Calculated properties

- Al3NP2 (space group Imm2), 5 GPa: vdW-DF2 volume 17 Å³ per atom
- Cd4STe3 (space group Pmn21): r2SCAN volume 33 Å³ per atom
- Al2CN2O2 (space group P63/mmc): SevenNet-l3i5 (machine-learned potential) volume 10 Å³ per atom
- ordered In0.2Al0.8P (space group R3m): GFN1-xTB (tight binding) volume 22 Å³ per atom
- LaCu4In (space group F-43m), +2% (001) biaxial strain: r2SCAN volume 17 Å³ per atom
- ordered W0.5Mo1.5Nb (space group Amm2): r2SCAN+SOC volume 16 Å³ per atom
- Ga2AlN3 (space group P3m1): PET-MAD-S 1.6 (machine-learned potential) volume 11 Å³ per atom
- Cu2ZrTe3 (space group C2/m), at 8 GPa: HSEsol volume 22 Å³ per atom
- dicyanogen (C2N2) (space group Pbca), 4 GPa: r2SCAN+D3(BJ)-ATM volume 13 Å³ per atom
- ordered Hg0.2Zn0.8S (space group I-4), +1.6% (001) biaxial strain: r2SCAN volume 21 Å³ per atom
- ordered Mg0.75Zn0.25O (space group Pmmm), -1.2% (001) biaxial strain: vdW-DF2 volume 10 Å³ per atom
- Y2N (space group I41/amd): OFR2 volume 20 Å³ per atom
- BaCaPBr (space group R-3m): PET-OMat-S (machine-learned potential) (remark: doubtful: it relaxed to a cell whose proportions differ from the given one's by over 8%) volume 37 Å³ per atom
- Ba2ScO3Cl (space group P4/nmm): r2SCAN volume 19 Å³ per atom
- Al2Ge4O11 (space group P-1): HSE06+D3(BJ) volume 13 Å³ per atom
- InAl3N3Sb (space group P3m1): r2SCAN+rVV10 volume 15 Å³ per atom
- 2H-silicon carbide (space group P63mc): mBEEF volume 10 Å³ per atom; vs measured: volume 10.34 Å³/atom (diffraction)
- AlInGaBAs4 (space group Pm), 3 GPa: vdW-DF-C09 volume 21 Å³ per atom
- zinc silicon phosphide (ZnSiP2) (space group P-4m2): LDA volume 18 Å³ per atom
- ordered Mg0.6Cd0.4O (space group I4/mmm): PET-OMAD-S (machine-learned potential) volume 11 Å³ per atom
- Cu2HgZrSe2Te2 (space group Fmm2): MS0 volume 27 Å³ per atom
- Zn5S3TeSe (space group P1): PBEsol volume 21 Å³ per atom
- Li2TeBr4I2 (space group I4/m): HSE06 volume 37 Å³ per atom
- potassium chloride (KCl) (space group Cmcm): r2SCAN+D4 volume 38 Å³ per atom; vs measured: KCl (Fm-3m): volume 31.08 Å³/atom (298 K, diffraction)
- AlB2 (space group P6/mmm), +1.2% uniaxial strain along [11-20]: LDA volume 8 Å³ per atom
- MgZn7O8 (space group P3m1), +3% biaxial strain in the (0001) plane: rigid-ion Morse (force field) volume 12 Å³ per atom
- Hf2ZrSSe5 (space group Cm), +2% (001) biaxial strain: rVV10 volume 26 Å³ per atom
- Zn4SSe2Te (space group P3m1): r2SCAN volume 23 Å³ per atom
- B3 aluminum antimonide, -3% uniaxial strain parallel to [111]: PBEsol volume 29 Å³ per atom; vs measured: unstrained AlSb (F-43m): volume 28.86 Å³/atom (diffraction)
- In3AuSb4 (space group I-42m): r2SCAN volume 34 Å³ per atom
- InAlPSb (space group Cm): LDA volume 27 Å³ per atom
- LiPd2H (space group Fd-3m): LDA volume 14 Å³ per atom